Measurements on Ga0.75Al0.25As (alloy, F-43m) find a band gap of 1.81 eV (film, 300 K, direct, reflectivity). Ga3AlAs4 [P3m1] (+1.5% uniaxial strain along [0001], other dimensions held) was studied in GW (G0W0 from PBE), where its theoretical min. direct gap equals 1.232 eV.

FeSbS₄ [Cmmm] was studied in DFT (PBEsol) (remark: doubtful: it includes the strain energy of another functional's geometry), where its heat of formation equals -0.12 eV per atom.

Experiment gives BaTiO3 (Pm-3m) a volume of 12.86 Å³/atom (diffraction). Within DFT-LDA, cubic perovskite barium metatitanate is found to have an atomic volume of 12.4 A^3/atom.

Within DFT (PBE), ZrNiGe2Si2 [F222] is found to have an atomic volume of 15.9 A^3/atom.